Formula  Space group  Case  Theory  Volume [Å³ per atom]  lab value
EuAu  Cmcm  -0.8% biaxial strain parallel to (001)  r²SCAN  27  -
Ba2Zn2GeSn  P-6m2  +1.5% uniaxial strain along [0001]  PBEsol  29  -
Zn3Sn5  Pmmm  -  r²SCAN  23  -
YPtAlGe  Cmcm  -1.5% biaxial strain parallel to (001)  BEEF-vdW  19  -
HfSn₂Se₆  R-3  -  rev-vdW-DF2  26  -
TaRhAu  I4mm  -  LDA  16  -
YLiGa  C2/m  -  r²SCAN+rVV10  21  -
SnCdSSe  P2/m  -  PBEsol  23  -
WTiSn2Se8  C2/m  +1% biaxial strain in the (001) plane  r²SCAN  26  -
V₃Ir₂  P4/mmm  -  SOGGA11  14  -
HgMg₂S₂Te  P3m1  -  vdW-DF3-opt1  27  -
Ca₂Zn₄AlSi₃  C222  -  HSEsol  18  -
pyrite-type MnTe₂  Pa-3  -  r²SCAN+rVV10  28  volume = 27.89 Å³/atom (diffraction)
Ru₂Si₃Ge  Pn-3m  -  PBEsol  15  -
BAl₄P₄As  I-4  -  PBEsol+D3(BJ)  18  -
Sr₂Cu₂Cr₂TeS₅  Pm  -  r²SCAN  21  -
BaCu₂Se₂  Pnma  -1.5% biaxial strain parallel to (001)  r²SCAN  21  unstrained BaCu2Se2 (Pnma): volume = 21.75 Å³/atom (diffraction)
Hf₂ScN  P6₃/mmc  -  PBEsol  17  -
Cd4Sn4Se7Te  Pmm2  -  PET-OMat-S (machine-learned potential)  32  -
Sn₄SiGe₃  R3m  uniaxial strain ε = +1.5% along [0001]  PBEsol  28  -
GeTe3  P21/m  -  rev-vdW-DF2  29  -
Si₂C₃  C2/m  -  GFN1-xTB (tight binding)  10  -
MgRh4In3  Cmmm  -  PBEsol  16  -
BaYCu₂Ge₂  P-3m1  -  PBEsol  21  -